| Formula | Symmetry | System | observed | Functional | Result |
|---|---|---|---|---|---|
| cubic RaZn7Sc16O32 | P-43m | compare: mixture | - | RPBE | V0 (RPBE) 12.98 Å³/atom; energy of formation E_f at the RPBE level -2.767 eV/atom |
| orthorhombic Ta7PtB8 | Pmmn | compare: mixture | - | RPBE | V0 (RPBE) 11.38 Å³/atom; energy of formation E_f at the RPBE level -0.771 eV/atom |
| trigonal MgTa2O6 | P321 | compare: structure | MgTa2O6 (P42/mnm): volume 11.38 Å³/atom (diffraction) | RPBE | V0 (RPBE) 12.17 Å³/atom; energy of formation E_f at the RPBE level -2.677 eV/atom |
| FeCoSb | F-43m | compare: mixture | - | RPBE | V0 (RPBE) 16.81 Å³/atom; energy of formation E_f at the RPBE level -0.015 eV/atom; RPBE max. site moment 2.99 Bohr magnetons |
| monoclinic Nb2O5 | C2/m | compare: structure | volume 14.64 Å³/atom (diffraction); Nb2O5 (phase not stated): formation enthalpy -455.2 kcal/mol (298 K, combustion calorimetry) | RPBE | V0 (RPBE) 14.46 Å³/atom; energy of formation E_f at the RPBE level -2.503 eV/atom |
| NaCl-type ScS | - | compare: structure | volume 17.23 Å³/atom (diffraction), formation enthalpy -413 kJ/mol (NaCl type, 298 K) | RPBE | V0 (RPBE) 18.27 Å³/atom; energy of formation E_f at the RPBE level -1.759 eV/atom |
| hexagonal CaAuSb | P63mc | compare: elements | CaAuSb (P63/mmc): volume 23.85 Å³/atom (diffraction) | RPBE | V0 (RPBE) 26.78 Å³/atom; energy of formation E_f at the RPBE level -0.801 eV/atom |